With r²SCAN+rVV10, we obtain for Mg3Ag2 (space group I4/mmm) an average volume per atom of 19 Å^3/atom.
Calculations on Y2Al2Sn3 (space group C2/m) with r2SCAN meta-GGA yield an average volume per atom of 25 Å^3/atom.
With HSE06+D3, we obtain for CdInPS (space group R3m) an average volume per atom of 25 Å^3/atom.
Calculations on Sc2Zr3N4 (space group P-3m1) with r2SCAN meta-GGA yield an average volume per atom of 13 Å^3/atom.
Calculations on ScPd3Sn (space group Pnma) with r2SCAN meta-GGA yield an average volume per atom of 17 Å^3/atom.
With r²SCANh, we obtain for SrAl2SiO3N2 (space group P212121) an average volume per atom of 12 Å^3/atom.
With r2SCAN meta-GGA, we obtain for Ba5In4Te4S7 (space group Imm2) an average volume per atom of 32 Å^3/atom. As measured, it has a volume of 31.43 Å³/atom (293 K, diffraction).
With r2SCAN meta-GGA, we obtain for Ti3Ru (space group Immm) an average volume per atom of 16 Å^3/atom.